First-principles data

Compound & Symmetry & Functional & Bulk modulus [GPa] & lab value \\
\hline
hexagonal Al2HfNi4Sc & #187 & SevenNet-l3i5 (machine-learned potential) & 150 & - \\
rhombohedral I6Li2Te & #148 & optB88-vdW & 15 & - \\
Na2VS2F & C2/m & MACE-MPA-0 (machine-learned potential) & 46 & - \\
bridgmanite (magnesium metasilicate) & #62 & rigid-ion Morse (force field) & 241 & bulk modulus 261 GPa (perovskite, powder, 300 K, Birch-Murnaghan fit to XRD P-V-T data) \\
orthorhombic Hf2InSi2 & #71 & PET-OMat-S (machine-learned potential) & 116 & - \\
rhombohedral Cu2Pt2Zn & #166 & r²SCAN & 191 & - \\
trigonal Cd5Se5TeZn & #143 & Stillinger-Weber (force field) & 54 & - \\
In6PAs5 & C222 & PET-MAD-S 1.6 (machine-learned potential) & 57 & - \\